hcp Ru [P63/mmc]
functional: r2SCAN
lattice parameter along the a axis: 2.709 Å
unit-cell parameter c: 4.264 Å
D_calc: 12.39 g cm⁻³
average nearest-neighbour interatomic distance: 2.644 Å
shortest Ru–neighbor distance in the first coordination shell: 2.644 Å
longest Ru bond length in the first coordination shell: 2.709 Å
lab value: a = 2.706, c = 4.282 Å (hcp), density 12.3 g/cm³ (hcp, 293 K)

InAl7As7Sb [Cm, #8]
functional: HSE06
lattice parameter along the a axis: 13.53 Å
cell length b: 4.093 Å
unit-cell parameter c: 14.20 Å
D_calc: 4.073 g cm⁻³
average nearest-neighbour interatomic distance: 2.475 Å
∠(a, c) of the conventional cell: 100.0 deg

Y2Co6Al3B [P-6m2, #187], -2% axial strain in the [0001] direction
functional: PBEsol
lattice parameter along the a axis: 5.209 Å
unit-cell parameter c: 6.820 Å
D_calc: 6.458 g cm⁻³
average nearest-neighbour interatomic distance: 2.307 Å
shortest B–neighbor distance in the first coordination shell: 2.094 Å
longest B bond length in the first coordination shell: 2.094 Å

Hf3ZrRu4 [C2/m, #12]
functional: r2SCAN
lattice parameter along the a axis: 9.157 Å
cell length b: 6.471 Å
unit-cell parameter c: 10.24 Å
D_calc: 12.62 g cm⁻³
average nearest-neighbour interatomic distance: 2.795 Å
∠(a, c) of the conventional cell: 116.6 deg

Cs2AgIrCl6 [Fm-3m, #225]
functional: HSE06
lattice parameter along the a axis: 10.30 Å
D_calc: 4.734 g cm⁻³
average nearest-neighbour interatomic distance: 2.668 Å

1T-HfTe2, +1.6% axial strain in the [11-20] direction
functional: r2SCAN+D3(BJ)
lattice parameter along the a axis: 3.975 Å
unit-cell parameter c: 6.731 Å
D_calc: 7.748 g cm⁻³
average nearest-neighbour interatomic distance: 2.875 Å
shortest Te–neighbor distance in the first coordination shell: 2.875 Å
longest Te bond length in the first coordination shell: 2.887 Å
lab value: unstrained HfTe2 (P-3m1): a = 3.951, c = 6.658 Å

TiNbCo2Cu [Pmc2_1, #26]
functional: r2SCAN
lattice parameter along the a axis: 2.931 Å
cell length b: 6.750 Å
unit-cell parameter c: 6.787 Å
D_calc: 7.968 g cm⁻³
average nearest-neighbour interatomic distance: 2.436 Å

Pb2Cr3As2O2 [I-4m2, #119], -3% biaxial strain parallel to (001)
functional: PBEsol
lattice parameter along the a axis: 3.797 Å
unit-cell parameter c: 20.93 Å
D_calc: 8.276 g cm⁻³
average nearest-neighbour interatomic distance: 2.296 Å
shortest Pb–neighbor distance in the first coordination shell: 2.534 Å
longest Pb bond length in the first coordination shell: 3.021 Å

C2H6Cl5SeTa [Cmc21]
functional: HSE06+D3
lattice parameter along the a axis: 8.177 Å
cell length b: 12.12 Å
unit-cell parameter c: 10.94 Å
D_calc: 2.864 g cm⁻³
average nearest-neighbour interatomic distance: 1.633 Å
shortest Cl–neighbor distance in the first coordination shell: 2.288 Å

BaSi2 [P4332], at 1.5 GPa
functional: HSE06
lattice parameter along the a axis: 6.656 Å
D_calc: 4.358 g cm⁻³
average nearest-neighbour interatomic distance: 2.732 Å
shortest Ba–neighbor distance in the first coordination shell: 3.350 Å
longest Ba bond length in the first coordination shell: 3.381 Å
volume change: -2.417 %
lab value: BaSi2 (SrSi2 type, P4332) at ambient pressure: a = 6.715 Å; BaSi2 (orthorhombic BaSi2 type, Pnma) at ambient pressure: density 3.68 g/cm³

Zr2MnCu [P4/mmm, #123], ordered P4/mmm structure with 67% unlike-atom pairs
functional: r2SCAN
lattice parameter along the a axis: 3.197 Å
unit-cell parameter c: 6.490 Å
D_calc: 7.532 g cm⁻³
average nearest-neighbour interatomic distance: 2.783 Å

cubic CaSiO3 perovskite, 9 GPa
functional: HSE06
lattice parameter along the a axis: 3.529 Å
D_calc: 4.388 g cm⁻³
average nearest-neighbour interatomic distance: 1.911 Å
shortest O–neighbor distance in the first coordination shell: 1.765 Å
longest O bond length in the first coordination shell: 1.765 Å
volume change: -3.373 %
lab value: CaSiO3 (perovskite, Pm-3m) at ambient pressure: density 4.25 g/cm³

TiGeO4 [I-4m2, #119]
functional: HSE06
lattice parameter along the a axis: 3.691 Å
unit-cell parameter c: 9.598 Å
D_calc: 4.685 g cm⁻³
average nearest-neighbour interatomic distance: 1.891 Å

Fe3Ni [P6_3/mmc, #194], 8 GPa
functional: PBEsol
lattice parameter along the a axis: 4.835 Å
unit-cell parameter c: 3.882 Å
D_calc: 9.559 g cm⁻³
average nearest-neighbour interatomic distance: 2.386 Å
average nearest-neighbor distance at the 12-coordinate Fe site: 2.403 Å

Nb3Au2 [I4/mmm, #139], -1.5% axial strain in the [001] direction
functional: r2SCAN
lattice parameter along the a axis: 3.417 Å
unit-cell parameter c: 15.06 Å
D_calc: 12.71 g cm⁻³
average nearest-neighbour interatomic distance: 2.842 Å
shortest Au–neighbor distance in the first coordination shell: 2.840 Å
longest Au bond length in the first coordination shell: 3.417 Å
lab value: unstrained Nb3Au2 (I4/mmm): a = 3.38, c = 15.18 Å (diffraction)

BaFeS2O8 [P-3m1, #164]
functional: HSE06
lattice parameter along the a axis: 5.218 Å
unit-cell parameter c: 7.443 Å
D_calc: 3.645 g cm⁻³
average nearest-neighbour interatomic distance: 1.640 Å
shortest Ba–neighbor distance in the first coordination shell: 2.866 Å
longest Ba bond length in the first coordination shell: 3.044 Å